First-principles data

YAlN2 in P3m1 (-1.5% biaxial strain in the (0001) plane) was studied in DFT-LDA, where its effective mass of electrons equals 0.27 m0. Within revPBE, Ge3C in P-4m2 is found to have an elastic stiffness coefficient c33 of 156.1 GPa, an elastic stiffness coefficient c44 of 72.45 GPa, a Voigt-Reuss-Hill Poisson ratio ν_VRH of 0.211, an empirically estimated Vickers hardness of 8.792 GPa, an aggregate compressional wave velocity V_P of 5.523 km/s and a transverse acoustic velocity v_T in polycrystalline form of 3.343 km/s. Within HSE, Al2BAs3 in I-4m2 (-0.5% biaxial strain in the (110) plane) is found to have a computed energy gap of 1.45 eV. In2AlP2As in I-4m2 was studied in DFT-LDA, where its effective mass of electrons equals 0.08 m0. GaYN2 in P-4m2 was studied in LAK, where its elastic stiffness coefficient c13 equals 118.5 GPa, its elastic stiffness coefficient c33 equals 198.3 GPa, its elastic stiffness coefficient c44 equals 36.21 GPa, its Voigt-Reuss-Hill Poisson ratio ν_VRH equals 0.370, its aggregate compressional wave velocity V_P equals 6.002 km/s and its transverse acoustic velocity v_T in polycrystalline form equals 2.729 km/s. As measured, Ba2ZnWO6 (Fm-3m) has a = 8.118 Å (diffraction). Within GGA-PBEsol, Ba2ZnWO6 in Fm-3m is found to have a mass per unit volume of 7.776 g cm⁻³, a mean nearest-neighbor separation of 2.135 Å, a lattice parameter along the a axis of 8.090 Å and a mean distance between the zinc site and the 6 closest atoms of 2.115 Å. TiSi3C4 in P-4m2 (+2% biaxial strain in the (001) plane) was studied in GGA-PBE, where its computed energy gap equals 1.08 eV. In experiments on unstrained C (Fd-3m), the volume is 5.67 Å³/atom (303 K, diffraction). C in R-3m (-1.5% biaxial strain in the (0001) plane) was studied in DFT-LDA, where its average volume per atom equals 8.6 Å^3/atom. Within DFT-LDA, ScAg2Al in Fm-3m is found to have a DOS within ~0.2 eV of E_F of 0.396 states/eV per atom and a mean carrier speed at the Fermi energy of 5.916 10⁵ m/s. TiSi2C3 in I-4m2 (+3% biaxial strain in the (001) plane) was studied in GGA-PBEsol, where its average volume per atom equals 11.5 Å^3/atom. ordered Sc0.75Al0.25N in Imm2 was studied in GGA-PBEsol (remark: doubtful: the cell and its end members may not have kept one structure), where its formation energy referenced to the P63mc phases of AlN and ScN equals 100.2 meV/atom. In the lab, InP (F-43m) shows a longitudinal speed of sound of 5.13 km/s (zincblende, 300 K), a transverse speed of sound of 3.08 km/s and a Debye temperature of 321 K (zincblende, 0 K). zinc-blende InP in F-43m was studied in GGA-PBEsol, where its aggregate compressional wave velocity V_P equals 4.811 km/s, its transverse acoustic velocity v_T in polycrystalline form equals 2.605 km/s and its Debye temperature Θ_D from the average sound velocity equals 294.7 K. MAX-phase Ti2CGe (-1.5% uniaxial strain along [0001]) was studied in MACE-MPA-0 (machine-learned potential), where its strain energy E_s equals 1.530 meV/atom and its uniaxial normal stress (compression negative) equals -2.456 GPa. fcc Pt was studied in r²SCAN (remark: doubtful), where its DOS within ~0.4 eV of E_F equals 1.475 states/eV per atom. In experiments on unstrained ZnO (P63mc), the volume is 11.90 Å³/atom (298 K, diffraction). wurtzite ZnO in P63mc (+2.4% biaxial strain in the (0001) plane) was studied in Tersoff (force field), where its average volume per atom equals 12.1 Å^3/atom. Experiment gives unstrained TiCoSb (F-43m) a thermal conductivity of 12 W/(m K) (300 K), a thermal conductivity of 19 W/(m K) (polycrystal, 295 K) and a thermal conductivity of 24 W/(m K) (polycrystal, 300 K, measured total). Within GGA-PBEsol, half-Heusler TiCoSb in F-43m (+2.4% biaxial strain in the (001) plane) is found to have a lowest zone-centre optic mode frequency (negative when imaginary) of 213.4 1/cm, an isotropic average of the lattice thermal conductivity tensor at 300 K of 19.51 W m⁻¹ K⁻¹, a lattice thermal conductivity κ_⊥ (normal to c) at 300 K of 18.57 W m⁻¹ K⁻¹, a c-axis κ_lat at 300 K of 21.40 W m⁻¹ K⁻¹ and an average lattice thermal conductivity of the isotopically pure crystal at 300 K of 20.03 W m⁻¹ K⁻¹. beta-BaCu2S2 was studied in GGA-PBEsol, where its ΔH_f equals -1.00 eV/atom. ScAuO2 in P63/mmc was studied in revTPSS, where its effective mass of electrons equals 0.60 m0. As measured, FeS2 (pyrite, Pa-3) has a thermal conductivity of 37.9 W/(m K) (273 K). orthorhombic FeS2 was studied in PET-OMAD-S (machine-learned potential), where its isotropic average of the lattice thermal conductivity tensor at 300 K equals 64.93 W m⁻¹ K⁻¹ and its average lattice thermal conductivity of the isotopically pure crystal at 300 K equals 69.49 W m⁻¹ K⁻¹. Experimentally, SiO2 (P42/mnm) at ambient pressure has an optical gap of 8.75 eV (single crystal, 290 K, optical absorption threshold). Within GW (G0W0 from PBE), stishovite (SiO2) in P42/mnm (at 5 GPa) is found to have a computed energy gap of 8.24 eV. Within GGA-PBEsol, ordered ZnS0.5Se0.5 in P3m1 (+0.8% biaxial strain in the (0001) plane) is found to have a G_VRH of 30.45 GPa, an isotropic Young's modulus in the Voigt–Reuss–Hill (VRH) scheme of 79.54 GPa, an elastic stiffness coefficient c11 of 110.5 GPa, an elastic stiffness coefficient c12 of 50.83 GPa and an elastic stiffness coefficient c13 of 40.13 GPa. Experimentally, AuZn (Pm-3m) at ambient pressure has a volume of 15.58 Å³/atom (diffraction). B2 AuZn in Pm-3m (at 10 GPa) was studied in GGA-PBE, where its average volume per atom equals 15.1 Å^3/atom. When Al (Fm-3m) is measured, the resistivity is 2.82 μΩ cm (bulk). Within r²SCAN, Al in Fm-3m is found to have a room-temperature resistivity of 2.1 μΩ-cm. Within GGA-PBEsol, NbTa2 in P-3m1 (on the lattice of NbMo2) is found to have a ρλ figure of merit for basal-plane transport of 4.630 10⁻¹⁶ Ω m² and a ρ × λ parallel to the c axis of 4.928 10⁻¹⁶ Ω m². Within GGA-PBEsol, RbYS2 in R-3m is found to have a G_VRH of 28.86 GPa, an isotropic Young's modulus in the Voigt–Reuss–Hill (VRH) scheme of 71.76 GPa, an elastic stiffness coefficient c11 of 90.38 GPa, an elastic stiffness coefficient c12 of 24.90 GPa and an elastic stiffness coefficient c13 of 26.36 GPa. Within GGA-PBEsol, half-Heusler HfPtGe in F-43m (+1% biaxial strain in the (110) plane) is found to have a B_0 of 156 GPa. Within TASK, hexagonal Na3Sb in P63/mmc is found to have a hole effective mass (harmonic mean over directions) of 0.637 m0. Within PBE+D3(BJ), Al2GaP2As in I-4m2 is found to have a hole effective mass (harmonic mean over directions) of 0.263 m0. L12 PdCu3 was studied in GGA-PBEsol, where its room-temperature resistivity equals 2.7 μΩ-cm. Experimentally, unstrained Ir (Fm-3m) has a volume of 14.15 Å³/atom (diffraction). fcc Ir in Fm-3m (+1.2% uniaxial strain along [001]) was studied in GGA-PBEsol, where its average volume per atom equals 14.1 Å^3/atom. Measurements on RuAsS (P21/c) find an optical gap of 1.2 eV (arsenopyrite type, 298 K, approximate, diffuse reflectance). Within HSE, ruarsite (RuAsS) is found to have a computed energy gap of 1.65 eV. Measurements on unstrained BaS (Fm-3m) find a volume of 32.58 Å³/atom (diffraction). rock-salt BaS in Fm-3m (-1.5% biaxial strain in the (111) plane) was studied in GGA-PBEsol, where its average volume per atom equals 31.4 Å^3/atom.